Calculated properties

When AgPbCr<sub>2</sub>F<sub>9</sub> (space group C2/c, No. 15) is calculated with PBE+U, the net magnetic moment μ is 0.00 Bohr magnetons per atom. When V<sub>2</sub>TaNbO<sub>8</sub> (space group Imm2, No. 44) (-2.4% strain applied along the [010] axis) is calculated with PBE, the net magnetic moment μ is 0.33 Bohr magnetons per atom. We ran PBE on Ba<sub>2</sub>RuNbO<sub>6</sub> (space group Fm-3m, No. 225) and found that its net magnetic moment μ is 0.10 Bohr magnetons per atom. We ran PBEsol on Ag<sub>2</sub>MnSi (space group Fm-3m, No. 225) and found that its net magnetic moment μ is 1.02 Bohr magnetons per atom. We ran PBEsol on ZrV<sub>3</sub>O<sub>8</sub> (space group C2/m, No. 12) and found that its net magnetic moment μ is 0.25 Bohr magnetons per atom. When Ag<sub>2</sub>Hf<sub>2</sub>MnF<sub>14</sub> (space group C2/m, No. 12) is calculated with PBE+U, the net magnetic moment μ is 0.25 Bohr magnetons per atom. We ran r2SCAN on FeCo<sub>2</sub>PtNi<sub>4</sub> (space group P4mm, No. 99) and found that its net magnetic moment μ is 1.23 Bohr magnetons per atom. When MoFe2B4 (space group Immm) (-1.5% uniaxial strain along [001]) is calculated with PBEsol, the net magnetic moment μ is 0.19 Bohr magnetons per atom. We ran HSE06 on Pb<sub>2</sub>TiVS<sub>6</sub> (space group Pmm2, No. 25) (+0.8% equibiaxial strain in (001)) and found that its net magnetic moment μ is 0.10 Bohr magnetons per atom. We ran LDA on PbRuO<sub>3</sub> (space group Pm-3m, No. 221) (remark: doubtful) and found that its net magnetic moment μ is 0.23 Bohr magnetons per atom. We ran r2SCAN on NaFeO<sub>2</sub> (space group C2/m, No. 12) (-2% strain applied along the [001] axis) and found that its net magnetic moment μ is 0.00 Bohr magnetons per atom. Experiment gives unstrained NaFeO2 (R-3m) a saturation moment per atom of 1.25 μB (in a saturating field, pulsed-field magnetization to 25 T). When Mn7FeNi8 (space group Fmmm) is calculated with revPBE, the net magnetic moment μ is 2.16 Bohr magnetons per atom. We ran WC on AuMnC<sub>2</sub>O<sub>6</sub> (space group R-3, No. 148) (at 20 gigapascals) and found that its net magnetic moment μ is 0.20 Bohr magnetons per atom. We ran PBE+D3(BJ) on ReSSe (space group P-6m2, No. 187) (in the WSSe lattice) and found that its net magnetic moment μ is 0.02 Bohr magnetons per atom. When Fe<sub>2</sub>PtPd (space group Pmmm, No. 47) is calculated with revPBE, the net magnetic moment μ is 1.64 Bohr magnetons per atom. When Co11CuO16 (space group P2/m) is calculated with r2SCAN, the net magnetic moment μ is 0.07 Bohr magnetons per atom.